[HSE06] ordered Mg0.75Cd0.25Te (P-43m, cubic), -1% uniaxial deformation along [111]: theoretical band gap Eg = 2.66 eV [expt.: Mg0.75Cd0.25Te (alloy, F-43m): band gap = 2.8 eV (film)]
[PET-OMAD-S (machine-learned potential)] Al2 La1 Si1 Sn1 (P3m1, trigonal): polycrystalline shear modulus in the Voigt-Reuss-Hill approximation = 19.22 GPa, Young's modulus (Voigt–Reuss–Hill average) = 52.49 GPa, C11 = 89.50 GPa, C12 = 47.31 GPa, C13 = 55.63 GPa, C33 = 90.73 GPa
[PBEsol] cadmium orthogermanate (I-42m, tetragonal): cell volume per atom = 16.1 Å3/atom [expt.: Cd2GeO4 (Pnma): volume = 13.54 Å³/atom (diffraction)]
[PET-OMAD-S (machine-learned potential)] WC-type ruthenium monoboride, +3.6% (11-20) biaxial strain, out-of-plane dimension fixed: elastic strain energy = 55.65 meV/atom, mean in-plane stress σ∥ (positive = tensile) = 23.27 GPa
[PBEsol] Bi2S3 (P21/m), on the lattice of Bi2Se3: lowest optical phonon frequency at Γ (imaginary shown as negative) = 37.29 cm^-1
[HSE06] Al3 As1 Ga3 N5 (P3m1, trigonal): DOS within ~0.4 eV of EF = 0.067 states/eV per atom
[r2SCAN] Li2O (Fm-3m), -1.5% biaxial strain in the (110) plane: elastic strain energy = 2.537 meV/atom, mean in-plane stress σ∥ (positive = tensile) = -3.486 GPa
[PET-MAD-S 1.6 (machine-learned potential)] ordered HgS0.25Se0.5Te0.25 (P2/m, monoclinic): cell volume per atom = 24.4 Å3/atom
[r2SCAN] post-perovskite calcium metastannate, -2% uniaxial deformation along [100]: lowest optical phonon frequency at Γ (imaginary shown as negative) = 91.97 cm^-1, average electronic part of the relative permittivity = 3.884, long-wavelength refractive index n∞ averaged over polarisation directions = 1.971
[PET-OMAD-S (machine-learned potential)] Al2 Pt1 Sc6 (P-62m, hexagonal), cell parameters taken from Hf6PtAl2 (remark: without LO-TO splitting): highest-frequency Γ mode without LO–TO splitting = 289 cm^-1
[PET-MAD-S 1.6 (machine-learned potential)] BaMgPt2Zn (I-4m2): bulk modulus K = 74 GPa
[optB88-vdW] Si6C4SnGe (Cm) (remark: doubtful: it includes the strain energy of another functional's geometry): formation energy referenced to the P3m1 phases of Si3C2Sn and Si3C2Ge = 2.698 meV/atom
[r2SCAN] Li2IrGa (F-43m): density = 8.739 g/cm3, ⟨dNN⟩ = 2.572 Å, lattice constant a = 5.941 Å, average of the 8 shortest interatomic distances from the Ir site = 2.572 Å
[vdW-DF-cx] ordered Cd0.25Hg0.25Zn0.5S (P-42m, tetragonal): electron band mass = 0.11 mₑ
[r²SCAN+rVV10] In1 Pd1 Rh1 Zn1 (F-43m, cubic): theoretical band gap Eg = 0.00 eV
[LDA] ordered RbZnAs0.5Sb0.5 (P-6m2, hexagonal): cell volume per atom = 28.9 Å3/atom